* YLuZnIn (#119): BEEF-vdW V/N 24 Å^3/atom
* Fe<sub>2</sub>Ni<sub>3</sub>Au (#123): MS-PBEl calculated E<sub>g</sub> 0.0 eV
* BiNbO<sub>4</sub> (#60): r²SCAN+D3(BJ) (remark: without LO-TO splitting) top zone-centre optical mode 770 cm-1; vs experimental value: BiNbO4 (Pnna): highest zone-centre phonon = 894 cm⁻¹ (powder, Raman scattering at room temperature)
* ordered Ge<sub>0.25</sub>Si<sub>0.75</sub> (#31): PET-OMAD-S (machine-learned potential) V/N 21 Å^3/atom
* TiPd3Zn2 (P4/mmm): PBEsol lowest optical phonon frequency at Γ (imaginary shown as negative) 85.10 cm-1
* KSnAs (#160): LDA V/N 30 Å^3/atom; vs experimental value: KSnAs (P63mc): volume = 31.21 Å³/atom (diffraction)
* MgCdGe<sub>2</sub>As<sub>4</sub> (#82): HSE06 lowest optical phonon frequency at Γ (imaginary shown as negative) 60.25 cm-1
* GeNb<sub>3</sub>C<sub>3</sub>Sn (#25), +1.5% biaxial strain in the (001) plane: r²SCAN+rVV10 unit-cell parameter a 3.522 Å, cell length b 3.537 Å, lattice parameter c 10.89 Å, crystallographic density D<sub>x</sub> 6.196 g/cc, mean NN distance 2.154 Å, minimum first-shell coordination distance d<sub>min</sub> of C 2.034 Å
* VCuAl (#129): HSE06 mean density of states in a window of roughly ±0.2 eV centred on E<sub>F</sub> 0.350 states/eV per atom
* ordered HgS<sub>0.25</sub>Te<sub>0.75</sub> (#160): HSEsol calculated E<sub>g</sub> 0.0 eV
* ScTiCu<sub>4</sub>Al<sub>2</sub> (#123): LDA V/N 13 Å^3/atom
* Sr5Se4Te (I4/m): r²SCAN+D4 harmonic average of the effective mass of holes over crystal directions 0.458 m0
* B<sub>4</sub>P<sub>2</sub>AsSb (#38): mBJ (remark: doubtful) electron effective mass m* 0.33 m0
* Sr<sub>2</sub>Hf<sub>3</sub>O<sub>8</sub> (#12), at 1.5 GPa: r2SCAN (remark: without LO-TO splitting) top zone-centre optical mode 669 cm-1
* ordered Ti<sub>4</sub>Zn<sub>0.5</sub>Cd<sub>0.5</sub> (#65): PET-MAD-S 1.6 (machine-learned potential) V/N 17 Å^3/atom
* Cu<sub>2</sub>ZnSnSe<sub>2</sub>S<sub>2</sub> (#35): MACE-MPA-0 (machine-learned potential) K<sub>0</sub> 59 GPa
* YCuAl<sub>2</sub> (#63): LDA mean density of states in a window of roughly ±0.2 eV centred on E<sub>F</sub> 0.407 states/eV per atom
* BeCdSe<sub>2</sub> (#8), -2.25% biaxial strain in the (010) plane, other dimensions held: r2SCAN (remark: doubtful: two programs disagree under PBEsol) total energy per atom referenced to zero strain 11.57 meV/atom
* Zr3S3SeTe2 (P31m): rev-vdW-DF2 V/N 26 Å^3/atom
* Pb<sub>3</sub>Sn<sub>2</sub>S<sub>2</sub>Se<sub>3</sub> (#160), -1.5% biaxial strain in the (11-20) plane: PBEsol calculated E<sub>g</sub> 0.0 eV
* Sr<sub>2</sub>CdO<sub>3</sub> (#71), on the lattice of Ca2CdO3: MN12-SX calculated E<sub>g</sub> 3.9 eV
* In4Ni4Bi3Sb (P-43m): r2SCAN V/N 21 Å^3/atom
* Ni<sub>2</sub>InAuSn<sub>2</sub> (#115): BEEF-vdW V/N 20 Å^3/atom
* Cu<sub>2</sub>HgSiSe<sub>4</sub> (#121): PBEsol+D3 V/N 22 Å^3/atom
* Y<sub>3</sub>CoAl<sub>3</sub>Sn<sub>2</sub> (#189): PBEsol lowest optical phonon frequency at Γ (imaginary shown as negative) 107.8 cm-1, phonon-induced electrical resistivity parallel to the basal plane at 300 K 29.39 μΩ cm, ρ<sub>c</sub> (phonon-limited, 300 K) 30.19 μΩ cm, electron-phonon interaction constant lambda 0.201, electronic mean free path ℓ at 300 K 10.13 nm
* Ca<sub>2</sub>SnI<sub>6</sub> (#12): rVV10 V/N 41 Å^3/atom
* Zr<sub>2</sub>GeS<sub>5</sub>Te (#8): rVV10 polycrystalline shear modulus in the Voigt-Reuss-Hill approximation 15.07 GPa, Young's modulus (Voigt–Reuss–Hill average) 38.63 GPa, highest phonon frequency at q = 0 for the cell used in the calculation 353.6 cm-1, formation energy referenced to the P31m phases of Ge<sub>3</sub>S<sub>5</sub>Te and Zr<sub>3</sub>S<sub>5</sub>Te 21.05 meV/atom, polycrystalline Poisson's ratio ν (Hill average) 0.281
* SrCaZrPbO6 (#146), uniaxial strain ∥ [1-100]: -0.8%: G0W0+BSE binding energy of the lowest zero-momentum exciton 0.513 eV, E<sub>X</sub> (lowest bright state) 3.277 eV, 589 nm refractive index with excitonic contributions included 2.299
* Nb<sub>4</sub>Cu<sub>3</sub> (#191): HSE06 formation energy 0.1 eV per atom
* Li<sub>2</sub>CdSiSe<sub>4</sub> (#82): r2SCAN V/N 24 Å^3/atom
* In<sub>3</sub>GaAlP<sub>5</sub> (#8), at 2 GPa: PBEsol (remark: doubtful) low-frequency dielectric constant 13
* In<sub>4</sub>NAs<sub>3</sub> (#160), -1.6% biaxial strain in the (0001) plane: PET-OMat-S (machine-learned potential) V/N 25 Å^3/atom